Q: What does DFT-HSE06 give for calcium molybdenum nitride (CaMoN3) in C2/m?
A: The calculated min. direct gap is 1.76 eV and the calculated band gap including spin-orbit coupling is 1.75 eV.

Q: What does DFT-HSE06 give for PdH2S4O14 in P21/c?
A: The calculated min. direct gap is 4.28 eV.

Q: What does DFT-HSE06 give for vacancy-ordered double perovskite Cs2TeCl6 in Fm-3m?
A: The calculated min. direct gap is 3.52 eV, the calculated band gap including spin-orbit coupling is 3.16 eV and the calculated smallest direct gap including spin–orbit coupling (SOC) is 3.40 eV.
Measurements on Cs2TeCl6 (Fm-3m) find an optical gap of 3.15 eV (powder, 300 K, UV-vis absorption).

Task: estimate the DFT-r2SCAN result for lithium copper vanadium selenide (LiCu2VSe4) in P-42m.
Answer: calculated min. direct gap 1.02 eV

Q: What does DFT-HSE06 give for CuLi6B4O10 in P-1?
A: The calculated min. direct gap is 4.79 eV.

Q: What does DFT-HSE06 give for C12H12FNO3 in P-1?
A: The calculated min. direct gap is 3.21 eV and the calculated band gap including spin-orbit coupling is 3.21 eV.

Task: estimate the DFT-HSE06 result for Y2H2TeSe in P-3m1.
Answer: calculated min. direct gap 2.43 eV, calculated band gap including spin-orbit coupling 2.14 eV and calculated smallest direct gap including spin–orbit coupling (SOC) 2.14 eV

Q: What does DFT-HSE06 give for C15H13ClN2O2S in P-1?
A: The calculated min. direct gap is 3.23 eV and the calculated band gap including spin-orbit coupling is 3.06 eV.

Q: What does DFT-HSE06 give for barium neodymium cadmium selenide (Ba4Nd2Cd3Se10) in Cmc21 (remark: 4f levels left out)?
A: The calculated min. direct gap is 2.30 eV.

Q: What does DFT-HSE06 give for Cs2U3S8 in C2/m?
A: The calculated min. direct gap is 0.52 eV.

Task: estimate the DFT-HSE06 result for OsK2Br2Cl4 in C2/m.
Answer: calculated min. direct gap 1.51 eV

Q: What does DFT-HSE06 give for barium iron oxide (Ba3FeO5) in Fmmm?
A: The calculated min. direct gap is 0.94 eV.